* K2CaH4 (#139): PBEsol (remark: doubtful) directional harmonic mean hole mass ⟨1/m_h*⟩⁻¹ 2.325 m_0
* Mg2Hg6S5Se3 (P3m1): r2SCAN atomic volume 26.5 Å³ per atom
* SrHg3Ga (#107): WC computed band gap E_g 0.00 eV
* ZnWSe4 (#15): r2SCAN+rVV10 formation enthalpy -0.26 eV/atom
* Bi2Ga2S3Te3 (R3m): rev-vdW-DF2 atomic volume 26.3 Å³ per atom
* In2Sc3GaN6 (#6): evGW@r2SCAN computed lowest direct bandgap 2.797 eV
* Mo4Ru5Al (#123): PET-OMat-S (machine-learned potential) (remark: without LO-TO splitting) highest Γ-point phonon frequency 334 cm-1
* manganese diboride (#59): r2SCAN atomic volume 7.8 Å³ per atom; vs lab value: MnB2 (P6/mmm): volume 7.93 Å³/atom (diffraction)